Simulation summary

In the lab, CdSe (P63mc) shows a volume of 28.05 Å³/atom (diffraction). According to r2SCAN, wurtzite cadmium selenide has a cell volume per atom of 28.9 Å^3/atom.

Experiment gives TiNiGa (P-62m) a volume of 14.08 Å³/atom (diffraction). According to PBE, TiNiGa (No. 189) has a cell volume per atom of 14.0 Å^3/atom.

Experimentally, LaB3O6 (C2/c) has a volume of 10.53 Å³/atom (diffraction). At the PBE level, LaB3O6 (C2) shows a cell volume per atom of 12.0 Å^3/atom.

Experiment gives SiC (R3m) a volume of 10.33 Å³/atom (diffraction). According to non-SCC DFTB (tight binding), silicon carbide (SiC) (No. 187) has a cell volume per atom of 11.6 Å^3/atom.

At the SevenNet-0 (machine-learned potential) level, MgHf2O5 (Cmcm) (-0.8% uniaxial strain along [010]) shows a cell volume per atom of 13.5 Å^3/atom.

When Tc (P63/mmc) is measured, the volume is 14.30 Å³/atom (diffraction). According to AM05, hcp technetium (No. 194) has a cell volume per atom of 13.8 Å^3/atom.

According to rev-vdW-DF2, Cd<sub>2</sub>Zn<sub>3</sub>S<sub>4</sub>Se (No. 160) has a cell volume per atom of 23.0 Å^3/atom.

Experimentally, Ba2In2O5 (Ima2) has a volume of 16.97 Å³/atom (diffraction). According to PBEsol, orthorhombic barium indate has a cell volume per atom of 16.9 Å^3/atom.

According to LDA, SiSn (R-3m) has a cell volume per atom of 26.0 Å^3/atom.

At the PBE level, SrAl<sub>2</sub>Si<sub>2</sub> (No. 164) (at p = 1.5 GPa) shows a cell volume per atom of 22.3 Å^3/atom.

As measured, PbZrO3 (Pbam) has a volume of 14.27 Å³/atom (100 K, diffraction). According to MACE-MPA-0 (machine-learned potential), cubic PbZrO3 (Pm-3m) (started as Pm-3m) has a cell volume per atom of 14.9 Å^3/atom.

In the lab, Ni2In (P63/mmc) shows a volume of 13.56 Å³/atom (diffraction). At the PET-OMat-S (machine-learned potential) level, hexagonal Ni<sub>2</sub>In (No. 194) shows a cell volume per atom of 14.0 Å^3/atom.

In the lab, BiPd (P63/mmc) shows a volume of 22.04 Å³/atom (diffraction). According to PBE, BiPd (P63/mmc) has a cell volume per atom of 23.3 Å^3/atom.

When ZrN (Fm-3m) is measured, the volume is 11.99 Å³/atom (diffraction). According to optB88-vdW, cubic zirconium nitride has a cell volume per atom of 12.1 Å^3/atom.

Experimentally, unstrained WB4 (P63/mmc) has a volume of 7.42 Å³/atom (diffraction). According to MACE-MPA-0 (machine-learned potential), tungsten tetraboride (WB<sub>4</sub>) (No. 71) (biaxial ε<sub>∥</sub> = -1.5%, (001) plane) has a cell volume per atom of 8.5 Å^3/atom.

According to r2SCAN, HCoSe₂ (Cmcm) (under 10 GPa) has a cell volume per atom of 14.9 Å^3/atom.

According to SevenNet-0 (machine-learned potential), Cu<sub>2</sub>Co<sub>3</sub> (No. 164) has a cell volume per atom of 12.7 Å^3/atom.

At the r2SCAN level, AsNbO4 (Pnna) shows a cell volume per atom of 13.4 Å^3/atom.

According to PBE, PNbS4 (I-4) (-1% biaxial strain in the (001) plane) has a cell volume per atom of 27.2 Å^3/atom.

At the PET-OMat-S (machine-learned potential) level, WMo (Imma) shows a cell volume per atom of 16.0 Å^3/atom.

According to r2SCAN, Ti<sub>4</sub>NbN<sub>5</sub> (No. 12) has a cell volume per atom of 9.8 Å^3/atom.

At the PBEsol level, Ge<sub>7</sub>C (No. 156) shows a cell volume per atom of 20.1 Å^3/atom.

In experiments on unstrained SiO2 (P6222), the volume is 13.23 Å³/atom (diffraction). At the PBE level, silica (SiO<sub>2</sub>) (No. 180) (biaxial ε<sub>∥</sub> = -1.5%, (10-10) plane) shows a cell volume per atom of 13.8 Å^3/atom.

According to Stillinger-Weber (force field), HgZn<sub>3</sub>S<sub>2</sub>Te<sub>2</sub> (No. 156) (biaxial ε<sub>∥</sub> = -3%, (0001) plane) has a cell volume per atom of 24.6 Å^3/atom.

At the r2SCAN level, TiNbN2 (C2/m) shows a cell volume per atom of 10.1 Å^3/atom.

According to PBE, MgFeO<sub>2</sub> (No. 166) has a cell volume per atom of 9.8 Å^3/atom.

At the PBEsol level, MnPtAgPb (No. 216) shows a cell volume per atom of 17.8 Å^3/atom.

When ZnGeN2 (Pna21) is measured, the volume is 11.40 Å³/atom (diffraction). According to PBE+D3, β-NaFeO2-type zinc germanium nitride has a cell volume per atom of 11.7 Å^3/atom.

As measured, BaTiO3 (P4mm) has a volume of 12.86 Å³/atom (diffraction). At the PBEsol level, tetragonal barium titanate (No. 99) shows a cell volume per atom of 12.8 Å^3/atom.

As measured, AgIn2 (I4/mcm) has a volume of 22.17 Å³/atom (diffraction). According to PET-MAD-S 1.6 (machine-learned potential), AgIn<sub>2</sub> (No. 160) has a cell volume per atom of 22.7 Å^3/atom.

According to PBEsol, InGa<sub>2</sub>AlO<sub>6</sub> (No. 146) has a cell volume per atom of 10.1 Å^3/atom.

According to PET-OMat-S (machine-learned potential), Cr<sub>2</sub>WMoN<sub>4</sub> (No. 156) has a cell volume per atom of 9.3 Å^3/atom.